Computed values

Within r2SCAN+rVV10, Ge4Se7F2 in C2221 is found to have a cell volume per atom of 24.7 Å^3/atom. Within DFT (r2SCAN), Sc4Pt12B in Im-3m is found to have a cell volume per atom of 15.4 Å^3/atom. CsCaAlTe3 in Cmcm was studied in r2SCAN+rVV10, where its cell volume per atom equals 37.3 Å^3/atom. Zn15Co16SiO48 in P1 was studied in hybrid DFT (HSE06), where its cell volume per atom equals 9.9 Å^3/atom. ThPd3 in P63/mmc was studied in DFT (r2SCAN), where its cell volume per atom equals 18.5 Å^3/atom. Within hybrid DFT (HSE06), RbNbO3 in P4mm is found to have a cell volume per atom of 16.5 Å^3/atom. In experiments on RbNbO3 (P-1), the volume is 17.27 Å³/atom (diffraction). HfPd6SnH in P4mm (no spin) was studied in DFT (r2SCAN), where its cell volume per atom equals 14.5 Å^3/atom. Within DFT (r2SCAN), Ca2LaMn2O7 in Cmc2_1 is found to have a cell volume per atom of 11.8 Å^3/atom. BaLa3SbTe3 in P6_3mc was studied in r2SCAN+rVV10, where its cell volume per atom equals 36.3 Å^3/atom. Within DFT (r2SCAN), CaLaAlTiO6 in Pc is found to have a cell volume per atom of 11.1 Å^3/atom. LiTl11Pa4F32 in Pm was studied in PBE0, where its cell volume per atom equals 19.6 Å^3/atom. Within optB86b-vdW, AlS2 in P-4m2 is found to have a cell volume per atom of 22.6 Å^3/atom. La3NTe3 in I4_132 was studied in DFT (r2SCAN), where its cell volume per atom equals 32.1 Å^3/atom. Cd3(SH)S2Cl in C2/c was studied in DFT (r2SCAN), where its cell volume per atom equals 24.4 Å^3/atom. P2O3 in P-1 was studied in HSE06+D3, where its cell volume per atom equals 13.4 Å^3/atom. Measurements on P2O3 (P21/m) find a volume of 16.60 Å³/atom (diffraction). Ba5Ru9O28 in P1 was studied in DFT (r2SCAN), where its cell volume per atom equals 15.5 Å^3/atom. Nb4MnAlSi2 in I4/mcm was studied in DFT (r2SCAN), where its cell volume per atom equals 15.7 Å^3/atom. Within r2SCAN+rVV10, SiAs2Te4 in P4_2/m is found to have a cell volume per atom of 34.2 Å^3/atom. SrPd5Sn3 in Cmcm was studied in r2SCAN+rVV10, where its cell volume per atom equals 20.9 Å^3/atom. Within DFT (r2SCAN), Y3AlThGe3O14 in R-3m is found to have a cell volume per atom of 11.3 Å^3/atom. LiBaAlAs2 in Fddd was studied in DFT (r2SCAN), where its cell volume per atom equals 23.6 Å^3/atom. CdGaPS in R3m was studied in r2SCAN+rVV10, where its cell volume per atom equals 22.2 Å^3/atom. Sr2Nb7O10 in I4/mmm was studied in DFT (r2SCAN), where its cell volume per atom equals 13.4 Å^3/atom. Sc6B8NF in P3m1 was studied in DFT (r2SCAN), where its cell volume per atom equals 10.8 Å^3/atom.